Computed values

- ZrTaReMoS8 (Pmm2): DFT-r2SCAN density of states N(E) averaged over approximately EF ± 0.4 eV 0.342 states/eV per atom
- Co₂CuAl₄ (I4/mmm, no. 139): EAM (force field) cell volume per atom 14.2 Å³/atom
- ScLiAlSn (Pmmm, no. 47), at the lattice parameters of ScAgAlSn: SevenNet-l3i5 (machine-learned potential) Hill shear modulus 29.68 GPa, polycrystalline Young's modulus (Hill) 75.22 GPa, Hill-averaged Poisson ratio 0.267, polycrystalline longitudinal sound velocity 4.768 km s⁻¹, transverse sound velocity vt of the polycrystalline aggregate 2.688 km s⁻¹, Debye temperature (elastic) 328.2 K
- Ca2TiGeO6 (I4/m): MACE-MPA-0 (machine-learned potential) heat of formation -2.85 eV per atom
- V₂RhS₄Se₂ (P3m1, no. 156): DFT-HSE06 highest spin moment of any atom 1.199 μ_B
- La₃CuZn₂CdSi₂ (Amm2, no. 38): DFT-PBEsol cell volume per atom 21.4 Å³/atom
- HfIr₂Cu (P4/mmm, no. 123): PET-MAD-S 1.6 (machine-learned potential) lowest ω_opt(Γ) (< 0 if imaginary) 95.48 cm^-1
- alpha-nitrogen (Pa3̄, no. 205), at p = 1 GPa: DFT (LDA) (remark: doubtful) hole effective mass mh* harmonically averaged over directions 5.865 m_e
- PbHgS2 (P4/mmm): DFT-HSE06 density of states N(E) averaged over approximately EF ± 0.2 eV 0.156 states/eV per atom, average Fermi velocity 8.542 10⁵ m/s
- Ag₃POTe₃ (Cm, no. 8): MACE-MPA-0 (machine-learned potential) Hill shear modulus 8.65 GPa, polycrystalline Young's modulus (Hill) 23.38 GPa, Hill-averaged Poisson ratio 0.351, polycrystalline longitudinal sound velocity 2.578 km s⁻¹, transverse sound velocity vt of the polycrystalline aggregate 1.236 km s⁻¹, Debye temperature (elastic) 136.9 K
- alpha-gallium oxide, +2.25% shear, axes [0001] and [112̄0]: HSE06+BSE refractive index at 589 nm including excitonic effects 2.088 [measured: Ga2O3 (R-3c): refractive index = 2.01 (film, 269 nm, at 633 nm, spectroscopic ellipsometry)]
- Ca₂CrO₃Br (P4/nmm, no. 129): rVV10 (remark: not the ground state) effective mass of electrons 1.37 m_e